[DFT (PBEsol)] LiMgZnPS (P3m1): V/N = 16.4 A^3/atom
[HSE06 hybrid DFT] B2O3 (Cm): V/N = 15.2 A^3/atom; vs measured: B2O3 (P3121): volume 9.05 Å³/atom (diffraction)
[r2SCAN+rVV10] V2Se (P4/nmm): V/N = 15.9 A^3/atom
[r2SCAN meta-GGA] TlIn3Te4 (I422): V/N = 33.7 A^3/atom